LaGaOSeS [P21/m, no. 11] by MACE-MPA-0 (machine-learned potential) → average volume per atom 19.7 Å3/atom
defect chalcopyrite CdIn2Te4 [I-4, no. 82], external pressure of 3 GPa by PBEsol → average volume per atom 31.6 Å3/atom; vs expt.: CdIn2Te4 (I-4) at ambient pressure: volume = 34.10 Å³/atom (diffraction)
CaAg2SiSe2S2 [C2, no. 5] by HSE06 → average volume per atom 23.3 Å3/atom
KCN [Pmmn] by PET-OMat-S+D3(BJ) (machine-learned potential) → average volume per atom 22.5 Å3/atom
Zr4Mo4Al3Ga [Amm2] by r²SCAN → average volume per atom 18.1 Å3/atom
Ag2CdI4 [I-42m, no. 121], -2.4% isotropic strain within the (100) plane by OFR2 → average volume per atom 35.7 Å3/atom
TaGa [Cmmm, no. 65] by LDA → average volume per atom 15.7 Å3/atom
Ag5Si [P-62m, no. 189] by PET-OMat-S (machine-learned potential) → average volume per atom 17.2 Å3/atom